Compound & Symmetry & Functional & Cell volume per atom [Å^3/atom] & experiment \\
\hline
KAg2SbSe4 & Ama2 & r²SCAN+rVV10 & 28.3 & - \\
SrTi$_2$Nb$_2$O$_6$ & P4/mmm & r²SCANh & 12.1 & - \\
HgNb$_6$Te$_8$ & P$\bar{3}$ & r²SCAN+rVV10 & 24.4 & - \\
ZnAlON & Pmc2$_1$ & HSE & 11.1 & - \\
YZrN & P$\bar{6}$m2 & r²SCAN & 18.1 & - \\
Re2Se3S & P-1 & r²SCAN+rVV10 & 20.4 & - \\
Hg$_2$Cd$_2$ZnSe$_5$ & C2 & r²SCAN+rVV10 & 27.3 & - \\
B1 NaCl & - & HSE & 22.5 & volume 22.43 Å³/atom (diffraction) \\